{"compound": "Sr3Mn4O9", "space_group": "P-6m2", "method": "r2SCAN+U", "cell volume per atom [Å^3/atom]": 12.4}
{"compound": "cubic perovskite SrTaO₃", "space_group": "Pm3̄m, cubic", "method": "GGA-PBEsol", "cell volume per atom [Å^3/atom]": 13.0}
{"compound": "KMgAl₂P₃", "space_group": "P4₂/mmc, tetragonal", "method": "r²SCAN", "cell volume per atom [Å^3/atom]": 23.4}
{"compound": "KLuMo₂O₈", "space_group": "P3̄m1, trigonal", "method": "r²SCAN", "cell volume per atom [Å^3/atom]": 18.3, "experiment": "KLuMo2O8 (Pbcn): volume 14.95 Å³/atom (100 K, diffraction)"}
{"compound": "Li₅LaGe₂", "space_group": "R3̄m, rhombohedral", "method": "r2SCAN+rVV10", "cell volume per atom [Å^3/atom]": 19.7}
{"compound": "USi", "space_group": "Imma, orthorhombic", "method": "GGA-PBE", "cell volume per atom [Å^3/atom]": 18.1}
{"compound": "TiAl₂Si", "space_group": "I4/mmm, tetragonal", "method": "r²SCAN", "cell volume per atom [Å^3/atom]": 14.8}
{"compound": "Tm2ZnIn", "space_group": "Fm-3m", "method": "r²SCAN", "cell volume per atom [Å^3/atom]": 23.3}
{"compound": "SnBi₂", "space_group": "R3̄m, rhombohedral", "method": "r²SCAN", "cell volume per atom [Å^3/atom]": 37.8}
{"compound": "LuPtSi", "space_group": "P6̄2m, hexagonal", "method": "GGA-PBE", "cell volume per atom [Å^3/atom]": 17.6}
{"compound": "Ba₂PdTeO₆", "space_group": "Fm3̄m, cubic", "method": "GGA-PBE", "cell volume per atom [Å^3/atom]": 14.5}
{"compound": "NaLiZnS₂", "space_group": "P3m1, trigonal", "method": "r2SCAN+rVV10", "cell volume per atom [Å^3/atom]": 17.9}
{"compound": "Sc₂WNi₂C₅", "space_group": "I4/mmm, tetragonal", "method": "r²SCAN", "cell volume per atom [Å^3/atom]": 10.0}
{"compound": "NaNbO3", "space_group": "R3c", "method": "r²SCAN", "cell volume per atom [Å^3/atom]": 12.0, "experiment": "volume 11.93 Å³/atom (84 K, diffraction)"}
{"compound": "KSiClO₃", "space_group": "R3m, rhombohedral", "method": "r2SCAN+rVV10", "cell volume per atom [Å^3/atom]": 19.8}
{"compound": "NbBe2", "space_group": "Fd-3m", "method": "r²SCAN", "cell volume per atom [Å^3/atom]": 11.6}
{"compound": "Cs7V2F11", "space_group": "I4/mmm", "method": "r2SCAN+U", "cell volume per atom [Å^3/atom]": 21.6}
{"compound": "Li₃ZnAlS₄", "space_group": "P1, triclinic", "method": "r2SCANh", "cell volume per atom [Å^3/atom]": 18.6}
{"compound": "Mg₂TaN₃", "space_group": "C2/c, monoclinic", "method": "HSE", "cell volume per atom [Å^3/atom]": 12.2}
{"compound": "CuFeO(OH)₂F", "space_group": "Cc, monoclinic", "method": "r2SCAN+rVV10", "cell volume per atom [Å^3/atom]": 8.4}
{"compound": "NaLaPtSn", "space_group": "F4̄3m, cubic", "method": "GGA-PBE", "cell volume per atom [Å^3/atom]": 22.6}
{"compound": "Hg₂ThF₆", "space_group": "Ibam, orthorhombic", "method": "r2SCAN+rVV10", "cell volume per atom [Å^3/atom]": 16.8}
{"compound": "BaTa₂Se₄", "space_group": "Cmm2, orthorhombic", "method": "r²SCAN", "cell volume per atom [Å^3/atom]": 25.1}
{"compound": "Ir₂Be₂Si", "space_group": "I4/mmm, tetragonal", "method": "r²SCAN", "cell volume per atom [Å^3/atom]": 11.3}